How well do first-principles methods describe BaFe12O19 (P63/mmc)?

### Density
| source | value | notes |
|---|---|---|
| r2SCAN+U | 5.26 g/cm³ | calculated |
| expt. | 5330 kg/m³, or 5.33 g/cm³ | magnetoplumbite, 298 K, theoretical density from X-ray cell |
| expt. | 5.29 g/cm³ | M-type hexaferrite, ceramic, X-ray density, XRD Rietveld refinement |
| expt. | 5.3 g/cm³ | magnetoplumbite, 298 K |
| expt. | 5.295 g/cm³ | M-type |

### Young's modulus
| source | value | notes |
|---|---|---|
| r2SCAN+U | 212 GPa | calculated |
| expt. | 152 GPa | 298 K, isotropic material |
| expt. | 180 GPa | ceramic, 296 K, sintered magnet |

### Net moment
| source | value | notes |
|---|---|---|
| hybrid DFT (HSE06) | 0.625 μB/atom | calculated |
| HSEsol | 0.625 μB/atom | calculated |
| r2SCAN+D4 | 0.625 μB/atom | calculated |
| RPBE | 0.625 μB/atom | calculated |
| PBE0 | 0.625 μB/atom | calculated |
| DFT (PBE) | 0.623 μB/atom | calculated |
| PBE+U | 0.625 μB/atom | calculated |
| DFT (r2SCAN) | 0.625 μB/atom | calculated |
| revPBE | 0.625 μB/atom | calculated |
| r2SCAN+U | 0.625 μB/atom | calculated |
| rVV10 | 0.501 μB/atom | calculated |
| LAK | 0.625 μB/atom | calculated |
| r2SCAN+rVV10 | 0.625 μB/atom | calculated |
| DFT (PBEsol) | 0.511 μB/atom | calculated |
| expt. | 0.622 μB | saturation moment per atom, hexaferrite |
| expt. | 0.625 μB | saturation moment per atom, M-type hexaferrite, magnetoplumbite |
| expt. | 0.616 μB | saturation moment per atom, M-type magnetoplumbite |
| expt. | 0.613 μB | saturation moment per atom |

### Lattice constant a
| source | value | notes |
|---|---|---|
| BLYP | 5.94 Å | calculated |
| r2SCANh | 5.876 Å | calculated |
| DFT (LDA) | 5.49 Å | calculated |
| LAK | 5.933 Å | calculated |
| DFT (r2SCAN) | 5.87 Å | calculated |
| rVV10 | 5.727 Å | calculated |
| revPBE | 5.929 Å | calculated |
| PBE0 | 5.889 Å | calculated |
| HSEsol | 5.842 Å | calculated |
| DFT (PBEsol) | 5.606 Å | calculated |
| DFT (PBE) | 5.874 Å | calculated |
| hybrid DFT (HSE06) | 5.89 Å | calculated |
| r2SCAN+rVV10 | 5.858 Å | calculated |
| PBE+U | 5.967 Å | calculated |
| expt. | 5.876 Å | magnetoplumbite (M-type), 298 K |
| expt. | 5.865 Å | diffraction |

### Poisson's ratio
| source | value | notes |
|---|---|---|
| r2SCAN+U | 0.31 | calculated |
| expt. | 0.3 | magnetoplumbite, single crystal, 293 K |
| expt. | 0.28 | ceramic, 296 K, sintered magnet |

### Volume
| source | value | notes |
|---|---|---|
| rVV10 | 10.03 Å³/atom | calculated |
| LAK | 11.12 Å³/atom | calculated |
| revPBE | 11.19 Å³/atom | calculated |
| DFT (r2SCAN) | 10.77 Å³/atom | calculated |
| PBE+U | 11.3 Å³/atom | calculated |
| DFT (PBEsol) | 9.42 Å³/atom | calculated |
| DFT (PBE) | 10.86 Å³/atom | calculated |
| r2SCAN+D4 | 10.74 Å³/atom | calculated |
| r2SCAN0 | 10.74 Å³/atom | calculated |
| B3LYP | 11.16 Å³/atom | calculated |
| DFT (LDA) | 8.94 Å³/atom | calculated |
| BLYP | 11.26 Å³/atom | calculated |
| PBE0 | 10.87 Å³/atom | calculated |
| hybrid DFT (HSE06) | 10.88 Å³/atom | calculated |
| expt. | 10.55 Å³/atom | diffraction |
| expt. | 10.75 Å³/atom | diffraction |